compound, symmetry, functional, result, experiment
MnS2O7, C2, HSE06, calculated VBM–CBM gap 6.23 eV, -
cubic double perovskite barium yttrium ruthenate, -, PBE, average volume per atom 14.8 A^3/atom, volume 14.50 Å³/atom (diffraction)
orthorhombic ScVNi2H6, #38, r2SCAN, ρ_calc 5.11 g/cm^3; cohesive energy 3.52 eV atom⁻¹; electronic density of states at the Fermi level N(E_F) 0.20 per eV per atom, -
orthorhombic RbSnClF2, #36, HSE06, total magnetic moment per atom 0.00 Bohr magnetons per atom, -